Computed values

crystal, symmetry, case, experiment, functional, result
rhombohedral CdPbSTe, "R3m, #160", -, -, r2SCAN, ρ_calc 7.311 g/cm3; mean nearest-neighbour distance 2.918 Å; a 4.245 Å; average of the 6 shortest interatomic distances from the Pb site 3.109 Å
triclinic AgAuNb₂Sc₂, "P-1, #2", atomic ordering with C2/m symmetry, -, PBE, ρ_calc 8.241 g/cm3; mean nearest-neighbour distance 2.884 Å
rhombohedral AlCo₃S₂Sn, "R-3m, #166", -, -, PBEsol, ρ_calc 6.493 g/cm3; mean nearest-neighbour distance 2.256 Å; a 5.161 Å; cell parameter along the c axis 12.86 Å; average of the 6 shortest interatomic distances from the Al site 2.610 Å
tetragonal Li₃Ti₂Zn₃, "P4mm, #99", -, -, PBE, ρ_calc 4.040 g/cm3; mean nearest-neighbour distance 2.662 Å; a 4.699 Å; cell parameter along the c axis 5.822 Å; average of the 13 shortest interatomic distances from the Ti site 2.919 Å
monoclinic Br₂CaCl₂Mg, "Cm, #8", -, -, PBE+D3(BJ), ρ_calc 3.024 g/cm3; mean nearest-neighbour distance 2.612 Å; a 12.38 Å; unit-cell parameter b 3.918 Å; cell parameter along the c axis 6.848 Å; conventional unit cell angle β 102.7 degrees
wurtzite AlSb, P63mc, -, "AlSb (cubic, F-43m): density = 4.26 g/cm³ (298 K)", PBE, ρ_calc 4.104 g/cm3; mean nearest-neighbour distance 2.691 Å; a 4.387 Å; cell parameter along the c axis 7.222 Å; average of the 4 shortest interatomic distances from the Sb site 2.694 Å
tetragonal Cu₂In₂SbSn, "P-4m2, #115", -, -, PBEsol, ρ_calc 7.715 g/cm3; mean nearest-neighbour distance 2.751 Å; a 4.508 Å; cell parameter along the c axis 6.325 Å; average of the 8 shortest interatomic distances from the Cu site 2.753 Å
AlTaO4, P-4m2, -, "AlTaO4 (alumotantite, Pbcn): density = 7.47 g/cm³", r2SCAN, ρ_calc 7.667 g/cm3; mean nearest-neighbour distance 1.901 Å; a 3.382 Å; cell parameter along the c axis 5.150 Å; average of the 4 shortest interatomic distances from the Al site 1.902 Å
Na, Im-3m, -, "density = 0.97 g/cm³ (β, bcc, 293 K), a = 4.225 Å (5 K, diffraction)", PBEsol, ρ_calc 1.063 g/cm3; mean nearest-neighbour distance 3.599 Å; a 4.156 Å; average of the 8 shortest interatomic distances from the Na site 3.599 Å
orthorhombic Hf₂MoSi₄Ti, "Pmm2, #25", -, -, PBE, ρ_calc 7.794 g/cm3; mean nearest-neighbour distance 2.648 Å; a 3.564 Å; unit-cell parameter b 7.734 Å; cell parameter along the c axis 4.740 Å; average of the 10 shortest interatomic distances from the Mo site 2.770 Å
α-cristobalite GaO₄P, -, -, "density = 3.26 g/cm³ (orthorhombic (pseudotetragonal), metastable modification, X-ray density), a = 6.967, b = 6.967, c = 6.866 Å (diffraction, on the paper's own axes)", PBE, ρ_calc 3.033 g/cm3; mean nearest-neighbour distance 1.595 Å; a 7.128 Å; unit-cell parameter b 7.157 Å; cell parameter along the c axis 7.069 Å; shortest distance between gallium and a neighbouring atom 1.840 Å
hexagonal CO₂, "P6₂22, #180", -, "CO2 (solid, Pa-3): density = 1.56 g/cm³ (solid)", r2SCAN, ρ_calc 3.017 g/cm3; mean nearest-neighbour distance 1.387 Å; a 4.255 Å; cell parameter along the c axis 4.635 Å; average of the 4 shortest interatomic distances from the C site 1.387 Å
orthorhombic AlCuRu, "Imma, #74", -, -, PBEsol, ρ_calc 7.681 g/cm3; mean nearest-neighbour distance 2.519 Å; a 4.604 Å; unit-cell parameter b 5.047 Å; cell parameter along the c axis 7.129 Å; average of the 6 shortest interatomic distances from the Ru site 2.487 Å
trigonal SeSnTe, "P3m1, #156", -, -, rev-vdW-DF2, ρ_calc 6.452 g/cm3; mean nearest-neighbour distance 2.924 Å; a 4.178 Å; cell parameter along the c axis 5.539 Å; average of the 6 shortest interatomic distances from the Sn site 2.944 Å
orthorhombic GeIr₃PdSi, "Pmma, #51", -, -, PBE, ρ_calc 14.89 g/cm3; mean nearest-neighbour distance 2.501 Å; a 5.494 Å; unit-cell parameter b 3.895 Å; cell parameter along the c axis 8.167 Å; Ir-site bond distance averaged over the first neighbor shell 2.745 Å
omeiite (As₂Os), "Pnnm, #58", -, "density = 11.2 g/cm³ (omeiite, 298 K, calculated from cell of natural mineral, about 14% Ru on Os site, X-ray cell), a = 5.406, b = 6.175, c = 2.994 Å (298 K, diffraction, on the paper's own axes)", PBE, ρ_calc 10.80 g/cm3; mean nearest-neighbour distance 2.468 Å; a 5.477 Å; unit-cell parameter b 6.255 Å; cell parameter along the c axis 3.051 Å; average of the 6 shortest interatomic distances from the Os site 2.494 Å
orthorhombic AsGaIn₂Sb₂, "Imm2, #44", -, -, r2SCAN, ρ_calc 5.563 g/cm3; mean nearest-neighbour distance 2.622 Å; a 4.421 Å; unit-cell parameter b 13.33 Å; cell parameter along the c axis 6.257 Å; average of the 4 shortest interatomic distances from the In site 2.773 Å
trigonal C₄GePb₅, "P3m1, #156", -, -, rev-vdW-DF2, ρ_calc 8.994 g/cm3; mean nearest-neighbour distance 2.359 Å; a 3.855 Å; cell parameter along the c axis 16.59 Å; Pb-site bond distance averaged over the first neighbor shell 2.339 Å
tetragonal BaCu₂O₂, "I4₁/amd, #141", -, "a = 5.722, c = 10.064 Å (diffraction)", PBE, ρ_calc 5.713 g/cm3; mean nearest-neighbour distance 2.015 Å; a 5.822 Å; cell parameter along the c axis 10.16 Å; average of the 6 shortest interatomic distances from the Ba site 2.832 Å
orthorhombic CO₈Si₂Sn, "Immm, #71", -, -, PBEsol, ρ_calc 4.913 g/cm3; mean nearest-neighbour distance 1.691 Å; a 5.412 Å; unit-cell parameter b 5.987 Å; cell parameter along the c axis 6.570 Å; average of the 6 shortest interatomic distances from the C site 1.755 Å
rhombohedral Al₂BiO₆V, "R3, #146", -, -, PBEsol, ρ_calc 6.599 g/cm3; mean nearest-neighbour distance 1.941 Å; a 5.173 Å; cell parameter along the c axis 13.35 Å; average of the 6 shortest interatomic distances from the V site 2.054 Å
tetragonal Cs₃F₅Ni, "P4/mbm, #127", -, -, r2SCAN, ρ_calc 4.613 g/cm3; mean nearest-neighbour distance 2.327 Å; a 7.839 Å; cell parameter along the c axis 6.471 Å; average of the 4 shortest interatomic distances from the Ni site 1.814 Å
rhombohedral CaClMgP, "R3m, #160", -, -, PBE+D3(BJ), ρ_calc 2.413 g/cm3; mean nearest-neighbour distance 2.681 Å; a 4.023 Å; cell parameter along the c axis 19.27 Å; average of the 6 shortest interatomic distances from the Cl site 3.022 Å
cubic Ta, "Im-3m, #229", +1% (001) biaxial strain, unstrained Ta (Im-3m): density = 16.6 g/cm³ (bulk), PBE, ρ_calc 16.30 g/cm3; mean nearest-neighbour distance 2.882 Å; d_min(Ta–first shell) 2.882 Å; d_max from Ta to its first coordination shell 2.882 Å; ε⊥ (normal to the (001) plane) -1.152 %